A slab model of the (001) surface of InAuLa (≈12-Å-thick layer, indices in the ordered crystal's lattice basis) was studied in AM05, where its work function equals 2.54 eV. A neutral phosphorus antisite on the antimony site in ordered InP0.75Sb0.25 in R3m (simulation box of 32 atoms) was studied in HSE06, where its theoretical occupied-unoccupied gap equals 0.175 eV. Within HSE06, a neutral phosphorus vacancy defect (site 1 of 3) in Al6P3AsSb2 in Pm (simulation box of 24 atoms) is found to have a theoretical occupied-unoccupied gap of 0.000 eV. The (11-20) surface of NaGeP in P63mc (5.4 Å film) was studied in r2SCAN+rVV10, where its IP equals 4.02 eV. Within PET-OMat-S+D3(BJ) (machine-learned potential), Se substituting for S in KN2O2SF5 in P21/m (1 in 4) is found to have a ΔE_sub of 0.60 eV. Within vdW-DF3-opt2, a substitutional antimony impurity at the hafnium site in Hf2Ge in I4/mcm (substitution level 1/16) is found to have a density of states within about 0.4 eV of the Fermi energy of 0.449 states/eV per atom. Measurements on undoped TaGaO4 (P2/c) find a band gap of 4.61 eV (powder, diffuse reflectance). A neutral tantalum vacancy defect in TaGaO4 in Pnc2 (simulation box of 24 atoms) was studied in HSE06 (remark: doubtful), where its theoretical largest Eg near the Fermi energy equals 2.066 eV. the FeMn2V3(110) surface in P4/mmm (d_slab = 8.0 Å) was studied in r2SCAN (remark: doubtful), where its magnetic moment equals 0.27 Bohr magnetons per atom. Experiment gives undoped AlCuTe2 (I-42d) a band gap of 2.06 eV. Within MS0, a substitutional hafnium impurity at the aluminum site in chalcopyrite AlCuTe2 (x_Hf = 10%) (remark: doubtful) is found to have a theoretical largest Eg near the Fermi energy of 0.936 eV. AlPt2Mg in P4/mmm was studied in PET-OMat-S (machine-learned potential), where its stiffness matrix element C44 equals 73.31 GPa, its ν_VRH equals 0.311, its speed of sound (longitudinal, polycrystalline) equals 4.337 km s⁻¹, its S-wave velocity of the polycrystalline material equals 2.272 km s⁻¹ and its Debye temperature from elastic constants equals 304.5 K. ordered ZrTe0.25S1.75 in Cm was studied in vdW-DF-cx (remark: doubtful), where its density of states within about 0.4 eV of the Fermi energy equals 0.195 states/eV per atom. the AlAgCo2(11-20) surface in P3m1 (d_slab = 4.0 Å) was studied in r2SCAN+rVV10, where its work function equals 4.43 eV. A neutral arsenic antisite on the phosphorus site in ordered In0.25Al0.75P0.25As0.75 in Pmm2 (simulation box of 32 atoms) was studied in PBEsol, where its theoretical largest Eg near the Fermi energy equals 1.199 eV and its theoretical occupied-unoccupied gap equals 1.199 eV. Within PBEsol, a substitutional antimony impurity at the tellurium site in BaH2TeO2F4 in Pmn2_1 (substitution level 1/4) is found to have a ΔE_sub of 0.04 eV. Within LDA, a neutral calcium vacancy defect in Zn2Ag2Ca in I4/mmm (simulation box of 25 atoms) is found to have a density of states within about 0.4 eV of the Fermi energy of 0.431 states/eV per atom. Within r2SCAN, a substitutional carbon impurity at the nitrogen site in BN in F-43m (substitution level 1/27) is found to have a cell length a of 3.620 angstrom, an average distance from the dopant site to its 4 nearest neighbors of 1.577 angstrom and a relative change in mean atomic volume of 0.589 %. The (001) surface of MnP-type FeAs in Pnma (5.9 Å film) was studied in HSE06 (remark: not the ground state), where its density of states within about 0.2 eV of the Fermi energy equals 0.189 states/eV per atom, its spin polarisation in the vicinity of the Fermi level equals -22.19 % and its highest spin moment of any atom equals 2.948 Bohr magnetons. A neutral selenium vacancy defect (site 2 of 4) in LaKGeSe4 in P2_1 (28-atom supercell, elemental reference states) was studied in rev-vdW-DF2 (remark: doubtful: it includes the strain energy of another functional's geometry), where its ΔEf equals 1.29 eV. L10 IrV was studied in AM05, where its density of states within about 0.4 eV of the Fermi energy equals 1.088 states/eV per atom. Within HSE06, Ta3NbV in C2/m (remark: doubtful: it includes the strain energy of another functional's geometry) is found to have a formation enthalpy of 0.04 eV atom⁻¹. Within PBEsol, VZr6Sb2 in P-62m is found to have a theoretical E_gap of 0.00 eV. Within PBEsol, GaIrRuV in F-43m is found to have a formation enthalpy of -0.43 eV atom⁻¹. A substitutional scandium impurity at the tantalum site (site 2 of 3) in VNb2Ta3C6 in P3m1 (substitution level 1/12) was studied in r2SCAN, where its cell length a equals 3.136 angstrom, its c-axis lattice parameter equals 15.29 angstrom, its average distance from the dopant site to its 6 nearest neighbors equals 2.257 angstrom and its relative change in mean atomic volume equals 0.283 %. Within PET-OMAD-S (machine-learned potential), Zr4Se7S in R3m is found to have a B0 of 38 GPa.